r²SCAN predicts that KCrSe2 [R-3m, no. 166] (remark: the magnetic order is undecided) has a magnetization M of 0.8 μB per atom. Experimentally, KCrSe2 (R-3m) has a saturation moment per atom of 0.6825 μB (in a saturating field, 2 K, vibrating-sample magnetometry). r²SCAN gives Li2CaF4 [I4/mmm] a density of 2.96 g/cm³, an energy relative to competing phases of 28 meV per atom and a cohesive energy of 4.85 eV atom⁻¹. r²SCAN gives RbNaSiF6 [F-43m, no. 216] a heat of formation of -3.3 eV atom⁻¹. PBE gives Sc3ZrS4 [Pm-3m] a heat of formation of -1.8 eV atom⁻¹. r²SCAN predicts that TiWC2 [P63/mmc, no. 194] has a heat of formation of -0.6 eV atom⁻¹. the Bethe-Salpeter equation (on r2SCAN's bands) gives quartz-type BPO4 [P3121] (gap: G0W0) a BSE-calculated electron–hole binding energy of the lowest-lying spin-singlet exciton of 1.143 eV, an energy of the first bright exciton relative to the lowest singlet exciton of 713 meV, an offset above S_1 of the lowest singlet exciton that is not optically dark of 84 meV and an exciton singlet–triplet splitting of 418.1 meV. PBEsol predicts that Li2NiAl3 [P-3m1, no. 164] has a room-temperature resistivity of 8 μΩ-cm. PBEsol gives SrTl5 [Cmmm, no. 65] an average volume per atom of 29 Å3/atom. r2SCAN+rVV10, from the Fermi surface predicts that IrTe2 [P-3m1] has a direction-averaged plasma frequency of 5.02 eV. In the lab, it shows a plasma energy of 4.84 eV (single crystal, in the basal plane, 300 K, reflectance). r²SCAN gives HfTiO4 [P2/c, no. 13] a density of 7.67 g/cm³ and a cohesive energy of 7.28 eV atom⁻¹. When HfTiO4 (Pbcn) is measured, the density is 7.21 g/cm³. r²SCAN predicts that NiCu2Zn [P4/mmm, no. 123] has a phonon-limited resistivity along the most conductive direction at 300 K of 3.29 μΩ-cm, an electrical resistivity anisotropy ratio (max/min) of 2.22, a phonon-limited resistivity at 77 K from the Ziman formula (r2SCAN) of 0.59 μΩ-cm, a temperature coefficient of resistivity (TCR) due to electron-phonon scattering at 300 K, calculated with r2SCAN of 0.36 % per K, a Drude relaxation time at 300 K (r2SCAN) of 34.2 fs and an intraband plasma energy at the r2SCAN level of 5.96 eV. r2SCAN+rVV10 gives Na2S [R3m, no. 160] (remark: without LO-TO splitting) an ω_max(Γ) of 267 cm^-1.